| formula | space group | case | functional | remark | result | observed |
|---|---|---|---|---|---|---|
| SrCoO$_2$ | No. 152 | - | rev-vdW-DF2 | doubtful: it includes the strain energy of another functional's geometry | heat of formation -1.9 eV/atom | - |
| ditin trioxide | No. 14 | - | PBEsol | without LO-TO splitting | highest Γ-point phonon frequency 628 cm⁻¹ | - |
| BaIn$_2$Sb | No. 99 | - | AM05 | - | ρ$_{0λ}$ within the basal plane 28.74 10⁻¹⁶ Ω m²; product of resistivity and electron mean free path along the c direction 238.7 10⁻¹⁶ Ω m² | - |
| Cs$_2$MoBr$_5$ | No. 123 | - | PBEsol | not the ground state | incompressibility 12 GPa | - |
| MgTa2C | R3m | - | r²SCAN | - | ab-plane electron-phonon resistivity at 300 K 39.89 micro-ohm cm; phonon-induced electrical resistivity in the c direction at 300 K 34.07 micro-ohm cm; electron-phonon mass enhancement parameter λ 0.238; average distance an electron travels between collisions at 300 K 8.298 nm | - |
| B27-titanium monoboride | - | - | r²SCAN | - | lattice parameter a 6.112 angstrom; lattice parameter b 3.050 angstrom; c lattice constant 4.561 angstrom; density 4.585 g/cm^3; average nearest-neighbour interatomic distance 2.082 angstrom | a = 6.14, c = 4.57 Å (polycrystal, Debye-Scherrer X-ray powder diffraction, on the paper's own axes), density = 4.56 g/cm³ (orthorhombic, theoretical density) |
| BaPtNiAs$_2$ | No. 119 | - | PBEsol | - | min. optical phonon freq. at Γ (imag. as negative) -51.04 cm⁻¹ | - |
| Sc$_2$RuAl | No. 225 | - | PET-OMat-S (machine-learned potential) | - | V/N 18 Å3/atom | - |
| CdZn$_2$S$_3$ | No. 156 | +2.4% biaxial strain in the (11-20) plane, other dimensions held | PBEsol | - | hole effective mass (harmonic mean over directions) 0.380 m_0; total energy per atom referenced to zero strain 11.16 meV per atom; mean in-plane stress σ$_∥$ (positive = tensile) 3.644 GPa | - |
| ordered Hg$_{0.125}$Zn$_{0.875}$S$_{0.75}$Te$_{0.25}$ | No. 156 | - | WC | doubtful: it includes the strain energy of another functional's geometry | heat of formation -0.6 eV/atom | - |
| MgPbZnSe3 | P3m1 | - | PBEsol | doubtful: the cell is unstable against strain in DFT | c$_{11}$ 34.55 GPa; c$_{12}$ 59.36 GPa; c$_{13}$ 30.05 GPa; c$_{33}$ 79.16 GPa; c$_{44}$ -111.7 GPa | - |
| CuAl$_4$ | No. 139 | - | PET-OMAD-S (machine-learned potential) | - | V/N 15 Å3/atom | - |
| HfTa$_2$W$_3$C$_6$ | No. 99 | - | LDA | - | D(E) averaged from about 0.4 eV below to about 0.4 eV above E$_F$ 0.397 states/eV per atom | - |
| LuCuO$_2$ | No. 194 | -1.5% biaxial strain in the (10-10) plane | optB88-vdW | - | total energy per atom referenced to zero strain 5.491 meV per atom; mean in-plane stress σ$_∥$ (positive = tensile) -4.199 GPa | - |
| WInO4 | P21/c | - | rev-vdW-DF2 | doubtful: it includes the strain energy of another functional's geometry | heat of formation -2.0 eV/atom | - |
| AgHSe | No. 39 | - | rVV10 | - | min. optical phonon freq. at Γ (imag. as negative) 46.81 cm⁻¹ | - |